Within hybrid DFT (HSE06), As2FeHf4Zr2 in Amm2 (-2% uniaxial deformation along [010]) is found to have a mean atomic volume of 19 Å^3/atom. Within PET-OMAD-S (machine-learned potential), Al6InP6Sb in R3m is found to have a mean atomic volume of 22 Å^3/atom. Ag2Al6CoRu in P3m1 (under biaxial strain of -2.4% in the (10-10) plane) was studied in HSEsol+SOC, where its mean atomic volume equals 15 Å^3/atom. C3H9ClGe in P21/m (at a pressure of 4 GPa) was studied in rVV10, where its mean atomic volume equals 9 Å^3/atom. stannite-type Cu2GeS4Zn (+3% uniaxial deformation along [001]) was studied in vdW-DF-C09, where its mean atomic volume equals 19 Å^3/atom. Lu2O7Si2 in C2/m was studied in PET-OMAD-S (machine-learned potential), where its mean atomic volume equals 13 Å^3/atom. As measured, it has a volume of 12.51 Å³/atom (293 K, diffraction). Within PET-OMat-S (machine-learned potential), BrCl5Cs2Ru in I4mm (-1.5% uniaxial deformation along [100]) is found to have a mean atomic volume of 33 Å^3/atom. Within DFT (PBEsol), Al2BaO4 in P6322 (under biaxial strain of -2.4% in the (0001) plane) is found to have a mean atomic volume of 14 Å^3/atom. Experiment gives unstrained Al2BaO4 (P6322) a volume of 14.82 Å³/atom (diffraction). FePtAl2 in P4/mmm was studied in hybrid DFT (HSE06), where its mean atomic volume equals 13 Å^3/atom. Mg4O7Zn3 in R-3m was studied in rigid-ion Morse (force field), where its mean atomic volume equals 9 Å^3/atom. Within hybrid DFT (HSE06), chalcopyrite AgInS2 in I-42d (-0.5% uniaxial strain along [110]) is found to have a mean atomic volume of 25 Å^3/atom. Measurements on unstrained AgInS2 (I-42d) find a volume of 24.16 Å³/atom (diffraction). Within PET-OMat-S (machine-learned potential), As4Cd2InV in I-4 (under biaxial strain of +0.75% in the (001) plane) is found to have a mean atomic volume of 27 Å^3/atom. Within r2SCAN+D3(BJ), Se2Te2TiZr in C2/m is found to have a mean atomic volume of 26 Å^3/atom. Pb3SSe2 in P-3m1 (under biaxial strain of +0.75% in the (0001) plane) was studied in DFT (r2SCAN), where its mean atomic volume equals 29 Å^3/atom. LaAu2PdGa2 in P-3m1 was studied in PET-OMat-S (machine-learned potential), where its mean atomic volume equals 20 Å^3/atom. Within hybrid DFT (HSE06), Rh4Sb4SeS3 in R3 is found to have a mean atomic volume of 19 Å^3/atom.